First-principles data

## PrAgAl3 (I4mm), +0.75% biaxial strain in the (100) plane
r2SCAN meta-GGA results
density of states within about 0.2 eV of the Fermi level: 0.841 states/eV per atom
spin polarisation near the Fermi level: 59.92 %
largest spin moment on one atom: 2.083 μB
energy relative to the unstrained cell: -7.161 meV/atom
mean in-plane stress, positive in tension: 0.905 GPa

## Cs2InBr5 (P4/mmm)
r2SCAN meta-GGA results
remark: doubtful
hole mass (harmonic mean over directions): 1.278 m_e

## Sr2Ag2PSb (P-6m2), at 2 GPa
DFT-LDA results
density of states within about 0.2 eV of the Fermi level: 0.043 states/eV per atom

## TaNb3B4 (Pm-3m), -1.6% uniaxial strain along [110]
PET-MAD-S 1.6 (machine-learned potential) results
energy relative to the unstrained cell: 3.049 meV/atom
uniaxial stress, positive in tension: -5.083 GPa

## C14 Laves phase TiCr2, -0.75% biaxial strain in the (10-10) plane
r2SCAN meta-GGA results
volume: 13.1 Å³/atom
experimental value: unstrained TiCr2 (P63/mmc): volume = 14.05 Å³/atom (diffraction)

## Co2B (I4/mcm), -0.5% uniaxial strain along [110]
r2SCAN meta-GGA results
magnetic moment: 0.89 μB/atom
experimental value: unstrained Co2B (Al2Cu type, I4/mcm): saturation moment per atom = 0.507 μB (bulk magnetic measurements)

## Mg2CdZnSe4 (Cm)
r²SCANh results
computed band gap: 2.59 eV

## AlPS2Se2 (P1)
GW (G0W0 from r²SCAN) results
computed smallest direct gap: 3.449 eV

## Ga2BNP2 (Cm)
DFT (PBEsol) results
computed band gap: 0.20 eV

## Pb3Ge2O7 (R-3c)
r2SCAN meta-GGA results
hole mass (harmonic mean over directions): 1.518 m_e

## LiCu2SbS4 (I-42m)
N12 results
volume: 19.7 Å³/atom

## In3Ga3N3PAs2 (P1)
r2SCAN meta-GGA results
volume: 18.6 Å³/atom